First-principles data

TaZrS3Te [P3m1]; optB86b-vdW; DOS within ~0.2 eV of E_F: 0.607 states/eV per atom
In₂B₂P₃As [P-4m2, #115]; HSE06; polycrystalline shear modulus in the Voigt-Reuss-Hill approximation: 48.74 GPa; E_Hill: 125.7 GPa; single-crystal elastic constant C11: 177.5 GPa; single-crystal elastic constant C12: 41.19 GPa; single-crystal elastic constant C13: 65.91 GPa; single-crystal elastic constant C33: 200.9 GPa
Rh2CdGa3 [Fmmm]; TPSS (remark: doubtful: it includes the strain energy of another functional's geometry); heat of formation: -0.38 eV/atom
ordered Zn₀.₅Hg₀.₅S [I-42d, #122]; PBEsol; θ_D from elastic constants: 234.6 K
Ca₃GeO [Imma, #74]; HSE06; largest O–ligand distance in the first coordination shell: 2.369 angstrom
Au₃Nb [P4/mmm, #123]; PBEsol; frequency of the lowest Γ-point optical mode (negative values denote imaginary frequencies): 66.75 cm^-1; 300 K lattice-scattering resistivity in the basal plane: 9.643 μΩ-cm; 300 K lattice-scattering resistivity along c: 19.39 μΩ-cm; λ_e-ph: 0.382; mean free path l_e of conduction electrons at 300 K: 8.889 nm
ordered WS₀.₇₅Se₁.₂₅ [P3m1, #156]; HSE06+D3(BJ); heat of formation: -0.77 eV/atom
Zn₂AgAu₂Ca [P-3m1, #164], -2% (0001) biaxial strain; r2SCAN; frequency of the lowest Γ-point optical mode (negative values denote imaginary frequencies): 60.76 cm^-1
Zn₂Ge₃O₈ [C2/m, #12]; N12-SX; calculated E_g: 4.40 eV
ThSiSe [I4/mmm, #139], [110], [001] shear strain component = +1.5%; PBEsol; DOS within ~0.2 eV of E_F: 0.168 states/eV per atom; energy difference ΔE with respect to the unstrained lattice: 0.968 meV per atom; τ_shear: 0.907 GPa
CuLuMgP₂ [P3m1, #156]; PET-MAD-S 1.6 (machine-learned potential) (remark: without LO-TO splitting); top zone-centre optical mode: 361 cm^-1
In2PSb [R3m]; r2SCAN+rVV10; calculated E_g: 0.00 eV
TlGeP [P3m1, #156]; optPBE-vdW; DOS within ~0.2 eV of E_F: 0.056 states/eV per atom
CdMgZnSSe2 [Cc]; PET-MAD-S 1.6+D3(BJ) (machine-learned potential); volume per atom: 24.2 Å³ per atom
Y2LuAlO6 [R-3], +2% biaxial strain in the (10-10) plane; PBEsol; static dielectric constant κ: 18.2
ordered Si₀.₃Ge₀.₇ [R3m, #160], +1% (0001) biaxial strain; r2SCAN; out-of-plane strain normal to (0001): -0.338 %
InNaRb₂I₄ [P2/m, #10]; PET-OMAD-S+D3(BJ) (machine-learned potential); polycrystalline shear modulus in the Voigt-Reuss-Hill approximation: 7.16 GPa; E_Hill: 18.82 GPa; Hill-averaged Poisson ratio: 0.314; polycrystalline longitudinal elastic wave velocity v_l: 2.478 km s⁻¹; aggregate shear-wave velocity V_S: 1.290 km s⁻¹; θ_D from elastic constants: 126.3 K
Al₈LaZn₃ [P3m1, #156], at the lattice parameters of Mg₃LaAl₈; r2SCAN; average nearest-neighbor distance ⟨d_NN⟩: 2.736 angstrom; ⟨d⟩ from the Zn site to its 16 NNs: 3.255 angstrom
NiTe [R3m, #160], at the lattice parameters of PdTe; r2SCAN; DOS within ~0.2 eV of E_F: 0.683 states/eV per atom
RhCaP [I4₁md, #109]; MACE-MPA-0 (machine-learned potential); K_0: 94 GPa
InAuTi [F-43m, #216]; PBEsol+DMFT; largest persistent d-electron local moment in the paramagnet: 0.056 μ_B; maximum equal-time d-shell moment: 1.662 μ_B
Ni₂SiO₄ [Fd-3m, #227]; PBEsol; largest on-site spin moment: 1.577 μ_B; vs measured: Ni2SiO4 (Pnma): ordered moment 2.08 μB (for Ni, 2 K, neutron powder diffraction)
Ag₂BeGeTe₄ [I-42m, #121]; HSE06 (remark: doubtful); calculated E_g: 0.25 eV
Ga₂CdSiO₆ [R3, #146]; PBEsol; static dielectric constant κ: 14.8
ordered Cs₀.₂₅K₀.₂₅Li₀.₅Cl [Cmmm, #65]; HLE16; CBM effective mass: 0.66 m₀
InAg₂ [Fd-3m, #227]; LDA; DOS within ~0.2 eV of E_F: 0.327 states/eV per atom
Pt2CdGa [P4/mmm]; HSE06 (remark: doubtful: it includes the strain energy of another functional's geometry); heat of formation: -0.64 eV/atom
TaSb2 [Immm]; PET-MAD-S 1.6 (machine-learned potential) (remark: doubtful: it relaxed to a cell whose proportions differ from the given one's by over 8%); heat of formation: 0.54 eV/atom
Zn3InSnSe2 [R-3m], on the lattice of Ni3InSnSe2; SG4; calculated E_g: 0.00 eV
Ga4PN2Sb [P-4m2]; PBEsol+D3(BJ); DOS within ~0.2 eV of E_F: 0.249 states/eV per atom
ordered In₀.₈Al₀.₂P₀.₈As₀.₂ [Imm2, #44]; SevenNet-l3i5 (machine-learned potential); frequency of the lowest Γ-point optical mode (negative values denote imaginary frequencies): 54.86 cm^-1
MgFe2O3 [C2/m]; r2SCAN+SOC (remark: not the ground state); largest on-site spin moment: 3.559 μ_B; largest orbital moment magnitude on any atom: 0.063 μ_B